Computed values

When a sheet of GaN is calculated with HSE06@PBE, the calculated minimum direct band gap is 3.739 eV.
We ran PBE on TaNbO₅ [Pmn2₁, no. 31] and found that its calculated minimum direct band gap is 2.916 eV.
When Pb₃ZrSn₂O₉ [P4/mmm, no. 123] is calculated with PBEsol, the calculated minimum direct band gap is 2.341 eV.
We ran GW (G0W0@LDA) on diamond cubic Si [Fd-3m] and found that its calculated minimum direct band gap is 3.195 eV. In experiments on Si (Fd-3m), the smallest direct gap is 3.4 eV (300 K).
When Zn2SeTe [P3m1] is calculated with LDA, the calculated minimum direct band gap is 0.434 eV. Measurements on ZnSe0.5Te0.5 (alloy, F-43m) find a band gap of 2.12 eV.
We ran PBEsol on HfNiSi [F-43m] (at 16 GPa) and found that its calculated minimum direct band gap is 1.060 eV.
We ran PBE on ordered Cu₃Ta₀.₅Nb₀.₅Te₄ [P-42m, no. 111] and found that its calculated minimum direct band gap is 1.287 eV.
We ran PBEsol on ordered Sr₀.₅Ca₀.₅ZrO₃ [P4/mmm, no. 123] and found that its calculated minimum direct band gap is 3.567 eV.
When ordered In₀.₅Ga₀.₅N [R3m, no. 160] (at 1 GPa) is calculated with revPBE, the calculated minimum direct band gap is 0.252 eV. In the lab, In0.5Ga0.5N (alloy, wurtzite, P63mc) shows a band gap of 1.75 eV (film, 295 K, optical absorption).
When Te₂MoO₉ [Cmmm, no. 65] is calculated with HSE06@PBE, the calculated minimum direct band gap is 2.578 eV.
When ordered W₀.₅Mo₀.₅Se₂ [P-3m1, no. 164] is calculated with WC, the calculated minimum direct band gap is 1.270 eV. Experimentally, W0.5Mo0.5Se2 (alloy, P63/mmc) has a smallest direct gap of 1.6 eV (80 K, reflectance).
We ran PBE on MgPb₃S₂Se₂ [Cm, no. 8] and found that its calculated minimum direct band gap is 1.122 eV.
We ran PBE on MgZnTe2 [P-4m2] and found that its calculated minimum direct band gap is 1.478 eV.
When LaYAl₂O₆ [P4/mmm, no. 123] (at 3 GPa) is calculated with HSE06@PBE, the calculated minimum direct band gap is 5.361 eV.
We ran HSE06@PBE on Ta2O5 [I4/mmm] and found that its calculated minimum direct band gap is 3.456 eV. In the lab, Ta2O5 (Amm2) shows a band gap of 4.0 eV (powder, diffuse reflectance).
We ran mBJ on AlTaO₄ [I4₁md, no. 109] and found that its calculated minimum direct band gap is 4.129 eV.
We ran PBE+SOC on C [Fd-3m, no. 227] and found that its calculated minimum direct band gap is 5.575 eV. As measured, C (Fd-3m) has a smallest direct gap of 7.3 eV (diamond).
When ordered AlSe₀.₅S₀.₅ [P-3m1, no. 164] is calculated with PBE+D3(BJ), the calculated minimum direct band gap is 2.353 eV.
We ran HSE06@PBE on ordered Cs₀.₅K₀.₅Cl₀.₅I₀.₅ [R3m, no. 160] (+1.12% shear strain between [1-100] and [0001]) and found that its calculated minimum direct band gap is 4.707 eV.
We ran rVV10 on NbFeSb [F-43m] and found that its calculated minimum direct band gap is 1.114 eV.
We ran GW (G0W0@PBE) on B3AlN4 [P-43m] and found that its calculated minimum direct band gap is 5.120 eV.
We ran HSE06 on stannite-type Cu₂CdSnSe₄ (at 1 GPa) and found that its calculated minimum direct band gap is 0.333 eV. In the lab, Cu2CdSnSe4 (I-42m) at ambient pressure shows a band gap of 0.9 eV.
When CdMg3O4 [P3m1] (+3.6% shear strain between [0001] and [11-20]) is calculated with HSE06@PBE, the calculated minimum direct band gap is 2.564 eV.
When ordered Ge₀.₁₂₅Si₀.₈₇₅ [P-43m, no. 215] is calculated with HSE06, the calculated minimum direct band gap is 1.132 eV.
We ran HSE06 on LiBeP [P4/nmm, no. 129] (+0.5% biaxial strain in the (001) plane) and found that its calculated minimum direct band gap is 2.318 eV.
We ran PBEsol on ordered LiTa₀.₅Nb₀.₅O₃ [R3, no. 146] (at 3 GPa) and found that its calculated minimum direct band gap is 3.589 eV.
When zinc-blende ZnSe [F-43m, no. 216] is calculated with PBE0, the calculated minimum direct band gap is 2.667 eV. When it is measured, the band gap is 2.7 eV (p-type).
When CsInOS [Pmm2, no. 25] (at 3 GPa) is calculated with HSE06@PBE, the calculated minimum direct band gap is 1.610 eV.
We ran LDA on Mg₃Al₂N₄ [C2/c, no. 15] and found that its calculated minimum direct band gap is 2.894 eV.
When KBiTe₂ [R-3m, no. 166] (-0.8% biaxial strain in the (0001) plane) is calculated with HSE06@PBE, the calculated minimum direct band gap is 1.825 eV.
When B₃N₂P [Imm2, no. 44] (+4.5% shear strain between [001] and [100]) is calculated with GW (G0W0@PBE), the calculated minimum direct band gap is 1.763 eV.
When ordered CuAl₀.₅Ga₀.₅O₂ [P-3m1, no. 164] is calculated with PBE, the calculated minimum direct band gap is 1.936 eV.